orthorhombic CrVO4: calculated and measured properties

Band gap. Calculations give 0.32 eV with LDA, 0.60 eV with PBE, 3.26 eV with r²SCANh, 1.99 eV with r2SCAN, 0.80 eV with PW91, 2.41 eV with r²SCAN+U+rVV10, 3.73 eV with HSE06, 1.60 eV with SCAN, 1.97 eV with r²SCAN+rVV10, 3.20 eV with GW (G0W0 from r²SCAN), 0.39 eV with PBEsol, 2.44 eV with r²SCAN+U, 1.35 eV with rSCAN and 4.18 eV with G0W0 from HSE06. Experiment gives 2.62 eV (orthorhombic CrVO4-type (phase III), powder, 300 K, optical absorption).

Bulk modulus. Calculations give 109 GPa with r²SCAN+U, 111 GPa with r²SCAN+rVV10, 110 GPa with r²SCAN+U+rVV10 and 109 GPa with r2SCAN. Experiment gives 63 GPa (CrVO4-type).

Néel temperature. Calculations give 28 K with r²SCAN+U. Experiment gives 50 K and 51 K.

Highest zone-center phonon (calculated without LO-TO splitting). Calculations give 938 cm⁻¹ with r2SCAN and 943 cm⁻¹ with r²SCAN+U. In the lab it is 930 cm⁻¹ (powder, Raman spectroscopy).

Volume. Calculations give 11.35 Å³/atom with r²SCAN+U+rVV10, 12.37 Å³/atom with MACE-MPA-0 (machine-learned potential), 11.44 Å³/atom with r2SCAN, 11.87 Å³/atom with PBE, 11.37 Å³/atom with PBEsol, 12.25 Å³/atom with PET-OMat-S (machine-learned potential), 12.3 Å³/atom with SevenNet-0 (machine-learned potential), 11.28 Å³/atom with r²SCAN+rVV10, 12.29 Å³/atom with PBE+U, 11.51 Å³/atom with HSE06, 11.93 Å³/atom with PET-OMat-S+D3(BJ) (machine-learned potential), 10.91 Å³/atom with LDA and 11.51 Å³/atom with r²SCAN+U. Measurements give 11.38 Å³/atom (diffraction).